Computed values

crystal; space group; system; functional; remark; volume [Å³/atom]; measured
Hg2SeTe; R3m, No. 160; -; CHGNet 0.3.0 (machine-learned potential); -; 33.6; -
CdS (cadmium sulfide); P63mc, No. 186; -0.75% strain applied along the [0001] axis; PBEsol; -; 24.5; unstrained CdS (F-43m): volume 24.81 Å³/atom (diffraction)
YSc2In2N5; R-3m; +1% biaxial strain in the (11-20) plane; PBEsol; -; 12.5; -
rock-salt titanium nitride; -; under 12 GPa; MEAM (force field); -; 9.2; TiN (Fm-3m) at ambient pressure: volume 9.51 Å³/atom (diffraction)
Al-Cu compound AlCu; P4/mmm, No. 123; -; r²SCAN; doubtful: it relaxed to a cell whose proportions differ from the given one's by over 8%; 12.9; AlCu (C2/m): volume 14.03 Å³/atom (diffraction)
Pd-Al compound Pd5Al3; Pbam, No. 55; biaxial ε∥ = -3%, (010) plane; PBEsol; -; 13.7; -
TiSO5; Pnma, No. 62; biaxial ε∥ = -1.6%, (001) plane; PET-OMAD-S (machine-learned potential); -; 13.5; unstrained TiSO5 (Pnma): volume 12.95 Å³/atom (298 K, diffraction)
Sc-Ta-Cd compound Sc3Ta3Cd2; P-4m2, No. 115; -; PET-OMat-S (machine-learned potential); -; 20.2; -
SiGe; Cm, No. 8; -; PET-OMAD-S (machine-learned potential); -; 21.2; -
MgSnGe2O4; I4mm; -; rev-vdW-DF2; -; 15.5; -
gallium aluminum arsenide Ga5AlAs6; P3m1, No. 156; biaxial ε∥ = -2.4%, (0001) plane; PET-OMAD-S (machine-learned potential); -; 21.9; -
SnBiSbS4; I-4m2, No. 119; -; PBE; -; 25.9; -